Nb₂AsP in Imm2, uniaxial strain ε = -0.75% along [001] / r2SCAN (remark: doubtful) / density of states N(E) averaged over approximately E_F ± 0.2 eV: 0.154 states/eV per atom
YAgO₂ in P6₃/mmc, (0001) in-plane biaxial strain of +3.6% / PBE / a: 3.658 Å / c-axis length: 12.20 Å / mass per unit volume: 5.375 g/cm^3 / mean nearest-neighbour (NN) spacing: 2.131 Å / shortest Y nearest-neighbour distance: 2.330 Å / first-shell Y bond distance (max.): 2.330 Å
PbO, 2D sheet, +0.5% equibiaxial in-plane strain / HSE06 / computed E_g: 3.36 eV
27R-SiC, uniaxial strain ε = +1.2% along [1-100] / CHGNet 0.3.0 (machine-learned potential) / atomic volume: 10.5 Å3/atom [measured: unstrained SiC (27-layer polytype, R3m): volume 10.34 Å³/atom (diffraction)]
WTi2VO8 in Pmmm, -1.5% uniaxial strain along [100] / SCAN / total magnetic moment per atom: 0.17 μB per atom
InH3 in Pm-3m / revPBE (remark: doubtful: it includes the strain energy of another functional's geometry) / ΔE_f: 0.37 eV atom⁻¹
In₃AlP₃As in Aem2 / PET-OMAD-S (machine-learned potential) / ΔE relative to the Cm configuration: 0.305 meV atom⁻¹
MgCdZnO₃ in Cm, uniaxial strain ε = +1% along [001] / LDA / computed min. direct gap: 0.721 eV
Ta₅NbC₆ in P-6 / BLYP / computed E_g: 0.00 eV
SnSi₃ in R3m / PBEsol (remark: doubtful: the gap is so narrow that the bands may be crossed or inverted) / computed E_g: 0.06 eV
Pb₂HfTiO₆ in P4mm / PBEsol+U / hole effective mass (harmonic mean over directions): 0.547 m_0
WAg in Pm-3m, under an applied pressure of 8 GPa / rev-vdW-DF2 / density of states N(E) averaged over approximately E_F ± 0.2 eV: 1.209 states/eV per atom / mean Fermi velocity ⟨v_F⟩: 3.954 10⁵ m/s